Crystal, Symmetry, System, Functional, Result, expt.
Al2PAs, P21/m, -, HSE06 hybrid DFT, a 6.830 angstrom; lattice parameter b 3.940 angstrom; c-axis length 7.045 angstrom; calculated density 2.959 g/cm^3; average nearest-neighbor distance 2.364 angstrom; average distance d_avg from Al to the 4 nearest atoms 2.477 angstrom, -
KNaWO₂F₄, P4/nmm, -, HSE06 hybrid DFT, a 6.045 angstrom; c-axis length 8.316 angstrom, -
hP12-tungsten diboride, P6₃/mmc, -, r2SCAN meta-GGA, a 3.010 angstrom; c-axis length 13.97 angstrom, "a = 2.981 Å (powder, 300 K, X-ray diffraction)"
Nb₂MoRu, Fm3̄m, "W_Mo, 1 in every 8 substituted", r2SCAN meta-GGA, a 6.376 angstrom; average distance from the dopant site to its 8 nearest neighbors 2.765 angstrom; atomic volume change ΔΩ/Ω0 0.081 %, -
Ac₂VAlO₆, Fm3̄m, "Cd_Al, 1 in every 4 substituted", r2SCAN meta-GGA, a 7.921 angstrom; average distance from the dopant site to its 6 nearest neighbors 2.130 angstrom; atomic volume change ΔΩ/Ω0 3.675 %, -
VIn₂AlO₆, R3, "Mn_V, 1 in every 4 substituted", r2SCAN meta-GGA, a 5.221 angstrom; c-axis length 13.72 angstrom; average distance from the dopant site to its 6 nearest neighbors 2.122 angstrom; atomic volume change ΔΩ/Ω0 0.526 %, -
NaScIn₂Cl₆, R3, "Br_Cl (next to 1 Na and 1 Sc), 1 in every 18 substituted", r2SCAN meta-GGA, a 7.386 angstrom; c-axis length 17.67 angstrom; average distance from the dopant site to its 2 nearest neighbors 2.784 angstrom; atomic volume change ΔΩ/Ω0 0.792 %, -
Na2LiBiO4, Fmmm, -, r2SCAN meta-GGA, a 6.233 angstrom; lattice parameter b 6.229 angstrom; c-axis length 10.34 angstrom; calculated density 5.393 g/cm^3; average nearest-neighbor distance 2.147 angstrom; average distance d_avg from Li to the 6 nearest atoms 2.507 angstrom, -
MoZn₆, Fm3̄m, "Cu_Zn, 1 in every 24 substituted", r2SCAN meta-GGA, a 7.622 angstrom; average distance from the dopant site to its 10 nearest neighbors 2.655 angstrom; atomic volume change ΔΩ/Ω0 -0.414 %, -
CdCN₂ (cadmium carbodiimide), R3̄m, "Ni_Cd, 1 in every 8 substituted", DFT (PBEsol), a 3.475 angstrom; c-axis length 14.39 angstrom; average distance from the dopant site to its 6 nearest neighbors 2.145 angstrom; atomic volume change ΔΩ/Ω0 -3.614 %, -
Zr₅Se₄, I4/m, -, r2SCAN meta-GGA, a 10.46 angstrom; c-axis length 3.661 angstrom; calculated density 6.406 g/cm^3; average nearest-neighbor distance 2.775 angstrom; average distance d_avg from Se to the 6 nearest atoms 2.796 angstrom, -
TaGe, P2₁3, "Si_Ge, 1 in every 16 substituted", r2SCAN meta-GGA, a 5.103 angstrom; average distance from the dopant site to its 13 nearest neighbors 2.916 angstrom; atomic volume change ΔΩ/Ω0 -0.316 %, -
RhPd₄Cu₅, P4/mmm, -, r2SCAN meta-GGA, a 2.985 angstrom; c-axis length 14.76 angstrom, -
Ga₃Al₂N₄P, Cm, "Hg_Al (site 1 of 2), 1 in every 6 substituted", r2SCAN meta-GGA, a 11.05 angstrom; lattice parameter b 3.237 angstrom; c-axis length 8.189 angstrom; average distance from the dopant site to its 4 nearest neighbors 2.276 angstrom; atomic volume change ΔΩ/Ω0 2.879 %, -
kagome metal potassium vanadium antimonide, -, "Si_Sb (3-fold site), 1 in every 15 substituted", r2SCAN meta-GGA, a 5.430 angstrom; c-axis length 9.203 angstrom; average distance from the dopant site to its 3 nearest neighbors 2.500 angstrom; atomic volume change ΔΩ/Ω0 -1.090 %, -
Mg₂Cd₃Se₅, Cm, "Sb_Se (site 1 of 5), 1 in every 15 substituted", r2SCAN meta-GGA, a 14.36 angstrom; lattice parameter b 4.245 angstrom; c-axis length 10.62 angstrom; average distance from the dopant site to its 4 nearest neighbors 2.787 angstrom; atomic volume change ΔΩ/Ω0 1.515 %, -